monoclinic ordered Ga$_{0.75}$Al$_{0.25}$N in Cm, monoclinic, +2% isotropic strain within the (001) plane; HSE06@PBE; calculated smallest direct gap 3.138 eV; vs measured: Ga0.75Al0.25N (alloy, P63mc): band gap 3.95 eV (film, 106 nm, 300 K, spectroscopic ellipsometry)
α-calcium fluoride; HSE06@PBE; calculated smallest direct gap 9.798 eV; vs measured: smallest direct gap 11.7 eV (fluorite, single crystal, Γ15-Γ1 interband transition, above exciton peak, reflection spectra)